Q: What does r2SCAN give for Li8Tc6O25 in P1?
A: The density is 3.58 g cm⁻³, the E_hull (compound itself excluded from the hull) is 29 meV/atom and the atomisation energy per atom is 4.90 eV/atom.

Q: What does HSE06 give for α-quartz SiO2 in P3121?
A: The calculated smallest direct band-gap energy Eg,dir is 8.08 eV.
When SiO2 (P42/mnm) is measured, the optical gap is 8.75 eV (single crystal, 290 K, optical absorption threshold).

Task: estimate the r2SCAN result for CoVO3 in C2/m.
Answer: density 5.22 g cm⁻³, E_hull (compound itself excluded from the hull) 71 meV/atom and atomisation energy per atom 5.58 eV/atom

Q: What does HSE06 give for Na2CdO2 in C2/c?
A: The V/N is 15 Å³/atom.